Computed values

| formula | space group | case | method | remark | result | expt. |
|---|---|---|---|---|---|---|
| K2NaVO8 | I-42m | - | r²SCAN+D3(BJ) | doubtful: the cell and its end members may not have kept one structure | energy of mixing from K3VO8 and Na3VO8 in the I-42m structure 24.39 meV/atom | - |
| trigonal Mg₂CdP₂ | No. 156 | - | PBEsol | - | elastic Debye temperature 336.5 K | - |
| monoclinic RbCsTl₂BrCl₃ | No. 6 | - | PBEsol | - | mean electron mass 0.46 electron masses | - |
| hexagonal ZrTa₂C | No. 194 | - | PET-OMat-S (machine-learned potential) | - | energy of formation -0.36 eV per atom | - |
| monoclinic KSnFI₂ | No. 11 | - | optB88-vdW | - | lowest optical phonon at the zone centre (negative if imaginary) 30.08 cm⁻¹ | - |
| tetragonal ScMn₂Si₂ | No. 139 | - | HISS | doubtful | volume 16.8 Å³ per atom | - |
| cubic GaP | No. 205 | - | PET-MAD-S 1.6 (machine-learned potential) | - | volume 18.8 Å³ per atom | GaP (F-43m): volume = 20.24 Å³/atom (diffraction) |
| chalcopyrite CuBS₂ | - | ε_[110] = -0.5%, uniaxial | PBEsol | - | static permittivity 9.7 | - |
| hexagonal SrTe | No. 194 | +2.4% strain along the [112̄0] axis, no transverse cell relaxation | revPBE0 | - | calculated smallest direct gap 3.703 eV | unstrained SrTe (Fm-3m): smallest direct gap = 3.6 eV (optical spectroscopy) |
| HfTiAu2 | P4mm | -2.25% biaxial strain in the (001) plane, other dimensions held | r2SCAN | - | lowest optical phonon at the zone centre (negative if imaginary) 107.5 cm⁻¹ | - |
| tetragonal ordered SrS₀.₂₅Se₀.₇₅ | No. 123 | - | WC | - | calculated band gap 2.14 eV | - |
| SnHf2SiO8 | Cmmm | - | PBEsol | without LO-TO splitting | top optical phonon 808 cm⁻¹ | - |